GeNb2Pd2Si (Pmc2_1) by r2SCAN meta-GGA => V/N 15.5 A^3/atom
AlSnTi4 (P-6m2) by r2SCAN meta-GGA => V/N 17.4 A^3/atom
H-type La2O7Si2 by MACE-MPA-0 (machine-learned potential) => V/N 13.6 A^3/atom; vs lab value: volume = 13.17 Å³/atom (diffraction)
CoRuSi (P4/nmm) by r2SCAN meta-GGA (remark: doubtful) => V/N 12.2 A^3/atom
NaLi2AcP2 (P-3m1), +1.6% uniaxial strain along [0001] by PET-OMat-S (machine-learned potential) => V/N 20.6 A^3/atom
Cu6TaTe8V (P-4m2), +3% biaxial strain parallel to (110) by DFT (PBEsol) => V/N 25.8 A^3/atom
Al3Ga2N4P2Sc (Cm), +2% biaxial strain parallel to (001) by N12 => V/N 14.3 A^3/atom
Al4NAs3 (Amm2), at 4 GPa by DFT (PBEsol) => V/N 18.3 A^3/atom
Na2NiO4Pb (P2/m) by HISS => V/N 11.7 A^3/atom
PtSSb (P2_13), P = 2 GPa by MACE-MPA-0 (machine-learned potential) => V/N 20.0 A^3/atom
HfScTi5Zr (Amm2) by MACE-MPA-0 (machine-learned potential) => V/N 19.2 A^3/atom
GaInLi2Se2Te2 (C2) by PET-OMAD-S+D3(BJ) (machine-learned potential) => V/N 26.0 A^3/atom
AlRbS2 (C2/c) by DFT (PBEsol) => V/N 27.6 A^3/atom
O8SrZn7 (P3m1) by r2SCAN meta-GGA => V/N 12.8 A^3/atom
Pd12TiZr3 (P-3m1) by DFT (PBEsol) => V/N 15.4 A^3/atom
CsO2Rb (C2/c) by HSE06 hybrid DFT => V/N 24.6 A^3/atom
MoN4Ru2Ti (P-3m1) by PET-MAD-S 1.6 (machine-learned potential) => V/N 9.8 A^3/atom
Mn7Pd9 (I4/mmm), P = 3 GPa by r2SCAN meta-GGA (remark: not the ground state) => V/N 14.8 A^3/atom
CuIn3O (P4/mbm) by DFT-LDA => V/N 18.3 A^3/atom
Hg3S5Zn2 (I-4m2), +0.5% [001] uniaxial strain by HSE06 hybrid DFT => V/N 23.5 A^3/atom
InNaSb (P1) by DFT (PBEsol) => V/N 30.4 A^3/atom
palmierite-type Ba3Nb2O8 (R-3m) by MS2 => V/N 17.5 A^3/atom; vs lab value: volume = 17.29 Å³/atom (diffraction)
Hg3Mg5S7Se (P3m1) by r2SCAN meta-GGA => V/N 24.3 A^3/atom
Ga6PAs5 (C2), +1% uniaxial strain along [100] by HSE06 hybrid DFT => V/N 22.6 A^3/atom
cristobalite-type GeO2 (P4_12_12), -1% [100] uniaxial strain by r2SCAN meta-GGA => V/N 14.6 A^3/atom; vs lab value: unstrained GeO2 (P42/mnm): volume = 9.22 Å³/atom (diffraction)
C6H8Br4Hg2N2 (P-1) by rVV10 => V/N 15.3 A^3/atom; vs lab value: volume = 15.39 Å³/atom (100 K, diffraction)
Be3SeTe2 (Cc) by DFT (PBEsol) => V/N 20.3 A^3/atom
Bi2MgO6 (C2/m) by PBEsol+U => V/N 14.3 A^3/atom
Mo4PtRh (F-43m) by DFT-LDA => V/N 15.1 A^3/atom
BaGa2Mg5 (Immm) by SevenNet-0 (machine-learned potential) => V/N 25.6 A^3/atom
Al6C3N2 (R-3m) by r2SCAN meta-GGA => V/N 11.2 A^3/atom; vs lab value: volume = 11.08 Å³/atom (diffraction)
AgMgPdZr (F-43m) by vdW-DF-cx => V/N 17.9 A^3/atom